Computed values

With HSE06 with spin–orbit coupling, we obtain for electrons in CaYCuSe2S (Cmcm) a Seebeck coefficient at 600 K (doping 1e+18 per cm³) of -528 μV/K, a Seebeck coefficient at 600 K (doping 1e+19 per cm³) of -331 μV/K, a Seebeck coefficient at 600 K (doping 1e+20 per cm³) of -150 μV/K and a Seebeck coefficient at 600 K (doping 1e+21 per cm³) of -43 μV/K.
With r2SCAN, we obtain for calcium metaniobate (CaNb2O6) (P-31m) an energy of formation of -3.08 eV/atom. Experimentally, CaNb2O6 (Pbcn) has a formation enthalpy of -2664 kJ/mol (powder, 298.15 K).
Calculations on K2Al2O3F2 (C2/m) with r2SCAN yield a strongest infrared line of 927 cm-1, a strongest infrared line's intensity of 850 km/mol, a total infrared intensity of 3501 km/mol and a highest polar longitudinal frequency of 1022 cm-1.
With r2SCAN with spin–orbit coupling, we obtain for electrons in Cd4ZnTe5 (R3m) a Seebeck coefficient at 900 K (doping 1e+18 per cm³) of -354 μV/K, a Seebeck coefficient at 900 K (doping 1e+19 per cm³) of -176 μV/K and a Seebeck coefficient at 900 K (doping 1e+20 per cm³) of -61 μV/K.
Calculations on Sr2Al2GeO7 (P21) with r2SCAN yield an isochoric specific heat at 298 K of 0.524 J/(g K).
With r2SCAN+U, we obtain for kagome-staircase nickel orthovanadate a net moment of 0.15 μB/atom.
Calculations on SrCa3Sn4O12 (Pm) with r2SCAN (remark: without LO-TO splitting) yield a top optical phonon of 731 cm-1.
With r2SCAN, we obtain for gamma-calcium sulfate (P6222) an electron Frohlich coupling of 3.31, an electron polaron binding of 202 meV, an electron polaron mass of 1.3 m_e, a hole Frohlich coupling of 8.14 and a mean longitudinal polar phonon of 58 meV.
Calculations on ordered W0.5Mo0.5S2 (P-3m1) (temperature: 600 K) with r2SCAN+rVV10 yield a median speed (heat carriers along the best direction) of 2.6 km/s and a median lifetime (heat carriers along the best direction) of 29 ps.
With PBEsol+U, we obtain for the platinum chromium tantalum oxide PtCrTaO6 (P42nm) a largest longitudinal e of 0.60 C/m², a largest longitudinal d of 1.5 pC/N, a largest shear d of 1.2 pC/N, a size of hydrostatic d of 1.2 pC/N, a largest longitudinal g of 9.0 mV m/N and a largest thickness coupling k2 of 0.5 %.
With r2SCAN with spin–orbit coupling, we obtain for the gallium bismuth arsenide Ga4BiAs3 (Amm2) (remark: The undoped crystal's own electrons and holes change the coefficient by 10 μV/K or more up to 10¹⁹ per cm³ at 300 K, up to 10²⁰ at 600 K and up to 10²⁰ at 900 K, and the second set's often at heavier doping and lower temperature too. Those values, of which some even have their sign reversed, hang on the overlap, and on giving electrons and holes the same relaxation time. r2SCAN can close a real gap. HSE06 gives these bands a gap of 0.04 eV) a undoped conductivity over relaxation time (300 K) of 2.1 ×10¹⁸ per Ω m s, a undoped conductivity over relaxation time (600 K) of 4.7 ×10¹⁸ per Ω m s and a undoped conductivity over relaxation time (900 K) of 8.3 ×10¹⁸ per Ω m s.
With r2SCAN with spin–orbit coupling, we obtain for hole transport in γ-ZrNiH3 (remark: The undoped crystal's own electrons and holes change the coefficient by 10 μV/K or more up to 10²¹ per cm³ at 300 K, up to 10²¹ at 600 K and up to 10²¹ at 900 K, and the second set's often at heavier doping and lower temperature too. Those values hang on the overlap, and on giving electrons and holes the same relaxation time. r2SCAN can close a real gap) a Seebeck coefficient at 600 K (doping 1e+18 per cm³) of 2 μV/K, a Seebeck coefficient at 600 K (doping 1e+19 per cm³) of 2 μV/K, a Seebeck coefficient at 600 K (doping 1e+20 per cm³) of 2 μV/K and a Seebeck coefficient at 600 K (doping 1e+21 per cm³) of 3 μV/K.
With r2SCAN with spin–orbit coupling, we obtain for holes in full-Heusler Fe2NbAl (Fm-3m) (remark: The undoped crystal's own electrons and holes change the coefficient by 10 μV/K or more up to 10¹⁸ per cm³ at 600 K and up to 10²⁰ at 900 K, and the second set's often at heavier doping and lower temperature too. Those values hang on the gap, and on giving electrons and holes the same relaxation time) a Seebeck coefficient at 300 K (doping 1e+18 per cm³) of 492 μV/K, a Seebeck coefficient at 300 K (doping 1e+19 per cm³) of 302 μV/K, a Seebeck coefficient at 300 K (doping 1e+20 per cm³) of 158 μV/K and a Seebeck coefficient at 300 K (doping 1e+21 per cm³) of 73 μV/K.
Calculations on Ag2CuAuF6 (P-1) with r2SCAN and HSE06 yield a static permittivity of 7.5.
With r2SCAN, we obtain for NaHoGeO4 (Pnma) (at 300 K) a lattice thermal conductivity (a) of 3.8 W/(m K), a lattice thermal conductivity (b) of 5.9 W/(m K) and a lattice thermal conductivity (c) of 4.4 W/(m K).
Calculations on layered perovskite strontium orthotitanate with r2SCAN yield a highest phonon frequency of 822 cm-1, a highest longitudinal phonon frequency at gamma of 727 cm-1, a mean phonon frequency of 300 cm-1, a Debye temperature of the mean phonon frequency of 575 K, a widest phonon gap of 7 cm-1 and a zero point energy of 55.7 meV/atom.
With HSE06 with spin–orbit coupling, we obtain for hole transport in LaYO2(O2) (Cm) a Seebeck coefficient at 300 K (doping 1e+18 per cm³) of 716 μV/K, a Seebeck coefficient at 300 K (doping 1e+19 per cm³) of 518 μV/K, a Seebeck coefficient at 300 K (doping 1e+20 per cm³) of 324 μV/K and a Seebeck coefficient at 300 K (doping 1e+21 per cm³) of 151 μV/K.
Calculations on the potassium cadmium oxide K6CdO4 (P63mc) (temperature: 300 K) with r2SCAN yield a lattice thermal conductivity within one 100 nm grain (a) of 1.2 W/(m K), a lattice thermal conductivity within one 100 nm grain (b) of 1.2 W/(m K) and a lattice thermal conductivity within one 100 nm grain (c) of 1.4 W/(m K).
With r2SCAN+rVV10, we obtain for Mn3SbTe3 (P63/m) a mean phonon frequency (Mn) of 150 cm-1, a mean phonon frequency (Sb) of 89 cm-1 and a mean phonon frequency (Te) of 97 cm-1.
Calculations on hole transport in monoclinic zinc diarsenide with r2SCAN with spin–orbit coupling (remark: The undoped crystal's own electrons and holes change the coefficient by 10 μV/K or more up to 10¹⁸ per cm³ at 600 K and up to 10¹⁹ at 900 K, and the second set's often at heavier doping and lower temperature too. Those values hang on the gap, and on giving electrons and holes the same relaxation time. r2SCAN usually makes a gap too narrow. HSE06 gives these bands a gap of 0.91 eV) yield a highest power factor over relaxation time (300 K) of 8.8 ×10¹⁰ W/(m K² s), a highest power factor over relaxation time (600 K) of 20 ×10¹⁰ W/(m K² s) and a highest power factor over relaxation time (900 K) of 30 ×10¹⁰ W/(m K² s).
With r2SCAN, we obtain for the barium hafnium titanium oxide Ba4HfTi3O12 (I4mm) (remark: has imaginary modes) an electronic permittivity of 5.25, a refractive index of 2.29, a birefringence of 0.081, a reflectance below the gap of 0.154, an electronic polarisability of 37.2 Å³ per formula unit and a highest polar longitudinal frequency of 773 cm-1.
With HSE06 with spin–orbit coupling, we obtain for Cu2BeSiSe4 (I-42m) a undoped conductivity over relaxation time (a, 900 K) of 0.00031 ×10¹⁸ per Ω m s and a undoped conductivity over relaxation time (c, 900 K) of 0.00018 ×10¹⁸ per Ω m s.
With r2SCAN with spin–orbit coupling, we obtain for electrons in Y3InO6 (Cmc21) a Seebeck coefficient at 900 K (doping 1e+18 per cm³) of -549 μV/K, a Seebeck coefficient at 900 K (doping 1e+19 per cm³) of -352 μV/K and a Seebeck coefficient at 900 K (doping 1e+20 per cm³) of -169 μV/K.
Calculations on hole transport in orthorhombic Sr2ScGaO5 with r2SCAN with spin–orbit coupling yield a Seebeck coefficient at 900 K (doping 1e+18 per cm³) of 729 μV/K, a Seebeck coefficient at 900 K (doping 1e+19 per cm³) of 531 μV/K, a Seebeck coefficient at 900 K (doping 1e+20 per cm³) of 335 μV/K and a Seebeck coefficient at 900 K (doping 1e+21 per cm³) of 155 μV/K.